DFT results

According to HSE06, the (110) surface of Rh3PtAl4 in P4/mmm (8.3 Å film) has a D(E) averaged from about 0.2 eV below to about 0.2 eV above E$_F$ of 0.275 states/eV per atom. At the LDA level, OsRuSrO$_6$ in No. 149 shows a calculated E$_{LUMO}$ − E$_{HOMO}$ of 0.105 eV. At the HSE06+D3(BJ) level, RhSb3Se3S5 in Cm (remark: doubtful: it includes the strain energy of another functional's geometry) shows an enthalpy of formation of -0.3 eV atom⁻¹. According to WC, the (010) face of elemental gallium in No. 63 (8.0 Å thick film) (remark: doubtful: it includes the strain energy of another functional's geometry) has an E$_{surf}$ of 0.8 J m⁻². Experimentally, Ga (Cmce) has a mean surface energy of 0.77 J/m² (293 K). According to WC, the (100) face of Sn$_2$Zn$_2$Ca in No. 139 (6.7 Å thick film) has a calculated bandgap of 0.0 eV. At the r2SCAN level, the (11-20) surface of MgCd3S2Se2 in R3m (6.3 Å film) shows a calculated bandgap of 2.3 eV. At the PBEsol level, a (110) slab of AlCo$_2$Mn (thickness ≈ 10 Å) shows a D(E) averaged from about 0.2 eV below to about 0.2 eV above E$_F$ of 0.895 states/eV per atom, a spin polarization near the Fermi level of 36.53 % and a maximum spin magnetic moment on a single atom of 3.007 μ_B. According to r2SCAN+rVV10, a two-dimensional crystal of mercury dibromide in No. 164 (number of layers: 1) has a calculated bandgap of 2.5 eV. Experiment gives bulk HgBr2 (Cmc21) a band gap of 3.3 eV. According to MACE-MPA-0 (machine-learned potential), Fe5Pt4Ni7 in Pmmm has a modulus of rigidity (Hill average) of 91.62 GPa, a VRH-averaged elastic modulus E of 238.8 GPa and a Poisson's ratio (Hill) of 0.304. At the PBEsol level, a neutral native copper interstitial in ZnCuCsSe$_2$ in No. 67 (30-atom simulation cell, with respect to the elemental phases) shows a defect formation energy of 1.3 eV. At the r2SCAN level, a sulfur atom occupying a bromine lattice site in AgRbH$_2$Br$_4$ in No. 23 (1 out of 16) shows a cell spin magnetic moment of 1 μ_B. According to PBEsol+D3, Mg$_8$O$_2$AsS$_5$ in No. 1 (dopants close together) (remark: doubtful: it includes the strain energy of another functional's geometry) has a pair binding energy (negative = bound) of -1.410 eV. At the LDA level, a sheet of 2H-MoSSe in P63mc (3 layers) (remark: doubtful) shows an E$_{vac}$ − E$_{CBM}$ of 5.9 eV. At the HSE06 level, the (100) face of IrLaCa$_2$ in No. 62 (3.8 Å thick film) shows a D(E) averaged from about 0.2 eV below to about 0.2 eV above E$_F$ of 0.528 states/eV per atom. At the r2SCAN+rVV10 level, the (010) face of LiC$_2$HO$_2$ in No. 2 (9.4 Å thick film) shows a calculated bandgap of 3.4 eV. At the rMS-RPBEl level, the neutral oxygen interstitial in Sn$_3$Si$_5$ in No. 6 (calculated in a cell of 32 atoms) shows a calculated maximum bandgap in the neighbourhood of the Fermi energy of 0.576 eV and a calculated E$_{LUMO}$ − E$_{HOMO}$ of 0.576 eV. According to PBEsol, Au$_3$Sb$_2$ in No. 55 has a volume of 24 Å3/atom. At the HSE06 level, Ti substituting for Hf in a sheet of HfS2 (6.25% Ti) shows an E$_{vac}$ − E$_{VBM}$ of 7.0 eV. According to PBEsol, Ga$_3$InPb$_2$O$_8$ in No. 166 has a hole conductivity effective mass (directional harmonic mean) of 0.934 mₑ and an enthalpy of mixing ΔH$_{mix}$ from the Fd$\bar{3}$m end members PbIn$_2$O$_4$ and PbGa$_2$O$_4$ of -15.35 meV atom⁻¹. According to HSEsol, ZnCd$_2$PbSe$_4$ in No. 8 has a calculated bandgap of 0.8 eV. At the PBEsol level, a (11-20) film of CuIrS2 (about 14 Å thick (on the ordered crystal's own axes), with Ru for the outermost Ir) shows a calculated bandgap of 0.0 eV. According to r2SCAN, a neutral missing palladium atom in AgPd$_2$Y$_5$ in No. 69 (calculated in a cell of 32 atoms) has a D(E) averaged from about 0.4 eV below to about 0.4 eV above E$_F$ of 1.060 states/eV per atom. According to r2SCAN, the (100) surface of Mo2CoNi in I4/mmm (3.7 Å film) (remark: doubtful) has a D(E) averaged from about 0.2 eV below to about 0.2 eV above E$_F$ of 1.044 states/eV per atom. At the PBEsol level, a cesium atom occupying a rubidium lattice site (10-fold site) in CoRb$_5$TeO$_2$ in No. 123 (1 out of 20) shows a substitution energy E$_{sub}$ of 0.0 eV.